Calculated properties

We ran DD-RSH-CAM with spin-orbit coupling on SrY₂O₄ (space group P-6) and found that its calculated VBM–CBM gap is 6.15 eV. In the lab, SrY2O4 (Pnma) shows a band gap of 6.1 eV (vacuum-ultraviolet reflectance).